Simulation summary

Experimentally, CuTe (Pmmn) has a volume of 22.45 Å³/atom (diffraction).
Task: estimate the DFT (LDA) result for vulcanite CuTe [Pmmn].
Answer: mean atomic volume 21 Å³/atom

When KI (Fm-3m) is measured, the static permittivity is 4.94 (cubic, at 2 MHz).
Task: estimate the DFT-PBEsol result for rock salt KI.
Answer: static dielectric constant κ 5

In the lab, Li2Te (Fm-3m) shows a volume of 22.93 Å³/atom (diffraction).
Task: estimate the PET-MAD (a learned potential that was trained on r²SCAN), at its own relaxed structure and not DFT's result for antifluorite Li2Te.
Answer: mean atomic volume 23 Å³/atom

Experiment gives FeS2 (Pa-3) a formation enthalpy of -171.54 kJ/mol (pyrite, 298 K).
Task: estimate the DFT (r2SCAN) result for pyrite FeS2 [Pa-3].
Answer: E_f -0.5 eV/atom

Measurements on GaS (P63/mmc) find a formation enthalpy of -210 kJ/mol, or -1.09 eV/atom (298 K, thermochemical tables).
Q: What does DFT-PBE give for β-GaS [P63/mmc]?
A: The E_f is -0.7 eV/atom.

As measured, CaCO3 (R-3c) has a = 4.99, c = 17.1 Å (calcite).
Q: What does revPBE give for calcite CaCO3 [R-3c]?
A: The a is 5.084 angstrom and the c lattice constant is 17.603 angstrom.

Q: What does DFT (LDA) give for C14 TiMn2?
A: The Ti spin moment is 0.00 μB and the Mn spin moment is 0.00 μB.

In the lab, CaNb2O6 (Pbcn) shows a volume of 12.41 Å³/atom (diffraction).
Task: estimate the r²SCAN+D3 result for columbite CaNb2O6.
Answer: mean atomic volume 12 Å³/atom